Within TPSSh, In3GaTe2Se2 (R3m, No. 160) is found to have a calculated max. energy gap near EF of 0.490 eV and a calculated E_LUMO − E_HOMO of 0.490 eV. A neutral O vacancy defect (next to 3 Lu and 1 Ti) in Lu2TiO5 (P21/m, No. 11) (32-atom supercell) was studied in DSH, where its calculated max. energy gap near EF equals 3.792 eV and its calculated E_LUMO − E_HOMO equals 2.653 eV. Within HSE06, a sheet of Bi4Sb2SeTe8 is found to have a calculated max. energy gap near EF of 1.128 eV and a calculated E_LUMO − E_HOMO of 1.128 eV. Within r²SCAN+D3(BJ)-ATM, Zn2InPN4 (Pmn21, No. 31) is found to have a calculated max. energy gap near EF of 1.849 eV and a calculated E_LUMO − E_HOMO of 1.849 eV. Within HSE06, a Gd atom occupying an Y lattice site in scheelite-type YVO4 (site fraction 1/4) is found to have a calculated max. energy gap near EF of 4.534 eV, a calculated E_LUMO − E_HOMO of 4.534 eV, a total spin magnetic moment of the cell of 7 Bohr magnetons and a largest atomic spin magnetic moment of 6.953 Bohr magnetons. In the lab, undoped YVO4 (I41/amd) shows a band gap of 3.7 eV (host lattice of activated phosphor). Within optB88-vdW, a neutral Au vacancy defect in AgAuAl2O4 (P-6m2, No. 187) (32-atom supercell) is found to have a calculated max. energy gap near EF of 1.196 eV and a calculated E_LUMO − E_HOMO of 0.000 eV. Within HSE06, neutral interstitial Sn in Cs2SnCl6 (P-3m1, No. 164) (27-atom supercell) is found to have a calculated max. energy gap near EF of 2.802 eV and a calculated E_LUMO − E_HOMO of 2.802 eV. In the lab, undoped Cs2SnCl6 (cubic vacancy-ordered double perovskite, Fm-3m) shows an optical gap of 3.97 eV (powder, UV-visible reflectance/absorption). Mn substituting for Cu (site 2 of 2) in Rb2Cu2TiTe4 (C222) (1 in 8) was studied in PBE0 (remark: doubtful), where its calculated max. energy gap near EF equals 0.981 eV. Within r2SCAN, a S atom occupying an O lattice site (site 2 of 2) in K3YB2O6 (Pnnm, No. 58) (site fraction 1/24) is found to have a calculated max. energy gap near EF of 3.632 eV and a calculated E_LUMO − E_HOMO of 3.632 eV. Within r²SCAN50, neutral antisite I on the Cl sublattice in ordered InCl0.25I0.75 (Cmmm, No. 65) (32-atom supercell) (remark: doubtful: the cell's symmetry or starting geometry may have kept it from a lower structure) is found to have a calculated max. energy gap near EF of 3.331 eV and a calculated E_LUMO − E_HOMO of 3.331 eV. Within PBEsol, a Fe atom occupying a Bi lattice site (7-fold site) in beta-BiNbO4 (site fraction 1/4) is found to have a calculated max. energy gap near EF of 0.807 eV and a calculated E_LUMO − E_HOMO of 0.807 eV. As measured, undoped BiNbO4 (P-1) has a band gap of 3.36 eV (powder, diffuse reflectance). A neutral Br vacancy in KHBr2 (P63/mmc) (32-atom cell) was studied in HSE06, where its calculated max. energy gap near EF equals 3.289 eV, its calculated E_LUMO − E_HOMO equals 3.289 eV and its total spin magnetic moment of the cell equals 1 Bohr magnetons. A neutral F interstitial in Si7CGe6 (R3, No. 146) (28-atom supercell) was studied in HSE06 (remark: doubtful), where its calculated max. energy gap near EF equals 0.991 eV, its total spin magnetic moment of the cell equals 0.000 Bohr magnetons and its largest atomic spin magnetic moment equals 0.000 Bohr magnetons. Within DD-RSH-CAM, AgC4N3 (Ima2, No. 46) is found to have a calculated max. energy gap near EF of 6.258 eV and a calculated E_LUMO − E_HOMO of 6.258 eV. A nanosheet of HfSn2S2Se4 was studied in HSE06, where its calculated max. energy gap near EF equals 1.131 eV and its calculated E_LUMO − E_HOMO equals 1.131 eV. A neutral S vacancy defect (site 4 of 7) in ordered MoS1.75Te0.25 (P3m1, No. 156) (36-atom supercell) was studied in HSE06+D3(BJ), where its calculated max. energy gap near EF equals 0.230 eV and its calculated E_LUMO − E_HOMO equals 0.044 eV. Within GW (G0W0@r²SCAN), a Nb atom occupying a Ge lattice site in Mg2GeO4 (Imma, No. 74) (site fraction 1/4) is found to have a calculated max. energy gap near EF of 2.951 eV and a calculated E_LUMO − E_HOMO of 1.829 eV. In the lab, Mg2GeO4 (spinel, Fd-3m) shows an optical gap of 5.1 eV (film, spectroscopic ellipsometry). Within PBEsol, In substituting for Cd (site 1 of 4) in Cd4Zn3Te7 (R3m) (1 in 12) is found to have a calculated max. energy gap near EF of 0.540 eV and a calculated E_LUMO − E_HOMO of 0.000 eV. Cu2B2S3Se (C2, No. 5) was studied in LDA, where its calculated max. energy gap near EF equals 1.533 eV and its calculated E_LUMO − E_HOMO equals 1.533 eV. Within DSH, orthorhombic SrSnO3 (Pnma) is found to have a calculated max. energy gap near EF of 4.873 eV and a calculated E_LUMO − E_HOMO of 4.873 eV. Experimentally, it has a band gap of 4.27 eV (orthorhombic perovskite, indirect). An As atom occupying a S lattice site (site 4 of 4) in RbIn5S8 (C2/m, No. 12) (site fraction 1/16) was studied in HSE06 (remark: doubtful), where its calculated max. energy gap near EF equals 1.024 eV. Within N12-SX, a N atom occupying an O lattice site (2-fold site) in CsFeS2O8 (P-3, No. 147) (dopant: N, 4.17%) (remark: not the ground state) is found to have a calculated max. energy gap near EF of 2.442 eV, a calculated E_LUMO − E_HOMO of 2.442 eV, a total spin magnetic moment of the cell of 14 Bohr magnetons and a largest atomic spin magnetic moment of 4.207 Bohr magnetons. A Ba atom occupying a Cs lattice site in CsMg2Zn2As3 (P-4m2, No. 115) (site fraction 1/4) was studied in SOGGA11, where its calculated max. energy gap near EF equals 1.019 eV and its calculated E_LUMO − E_HOMO equals 0.000 eV. A Hg atom occupying a B lattice site in CuBC4N4 (P-43m, No. 215) (site fraction 1/4) was studied in mBEEF, where its calculated max. energy gap near EF equals 3.025 eV and its calculated E_LUMO − E_HOMO equals 0.000 eV.